First-principles data

Ni2CuSn4 (space group No. 166)
functional: GGA-PBEsol
volume: 18.4 Å³/atom

CoRhNi4Zn2C2 (space group No. 139)
functional: PET-OMat-S (machine-learned potential)
bulk modulus: 201 GPa

RhMn3Ag2 (space group No. 38)
functional: r²SCAN
remark: not the ground state
volume: 15.8 Å³/atom

SrNbPO2 (space group No. 123)
functional: SevenNet-l3i5 (machine-learned potential)
formation energy: -1.93 eV/atom

PdAg (space group No. 11)
functional: GGA-PBEsol
density of states within about 0.2 eV of the Fermi level: 0.471 states/eV per atom
mean Fermi velocity: 5.631 10⁵ m/s
shear modulus (Hill average): 47.96 GPa
Young's modulus (Hill average): 130.6 GPa
Poisson's ratio (Hill average): 0.361
longitudinal speed of sound in a polycrystal: 4.389 km/s

Mn3NiAl4 (space group No. 47)
functional: r²SCAN
net magnetic moment: 1.18 μB/atom

CsKMg2BiSb (space group No. 39)
functional: HSE
volume: 36.1 Å³/atom

Ag4CuAuV2Te8 (space group No. 119)
functional: r²SCAN
formation energy: -0.23 eV/atom

Ni3Ge (space group No. 194)
functional: r²SCAN
formation energy: -0.21 eV/atom
measured: Ni3Ge (Pm-3m): formation enthalpy -117 kJ/mol, or -0.303 eV/atom

CaScTl6 (space group P4/mmm)
functional: r²SCAN
theoretical band gap: 0.00 eV

TaVIr2 (space group No. 107)
functional: GGA-PBEsol
volume: 14.6 Å³/atom

Mg2CdZnO4 (space group P3m1)
functional: r²SCAN
remark: doubtful
static dielectric constant: 7.7

MgHfO3 (magnesium hafnate) (space group No. 99)
functional: GGA-PBEsol
static dielectric constant: 28.5

Mo5Ni6Al (space group Immm)
functional: HSE03
theoretical band gap: 0.00 eV

SrBaHf2O6 (space group No. 123)
functional: rev-vdW-DF2
theoretical band gap: 3.70 eV

GaP (gallium phosphide) (space group No. 205), same cell size and shape as GaAs
functional: r²SCAN
Poisson's ratio (Hill average): 0.089
longitudinal speed of sound in a polycrystal: 5.344 km/s
transverse speed of sound in a polycrystal: 3.589 km/s
elastic Debye temperature: 422.5 K
measured: unstrained GaP (F-43m): Poisson's ratio 0.244 (isotropic average of measured elastic constants), longitudinal speed of sound 6.32 km/s (298 K), transverse speed of sound 3.75 km/s; unstrained GaP (zincblende, F-43m): Debye temperature 450 K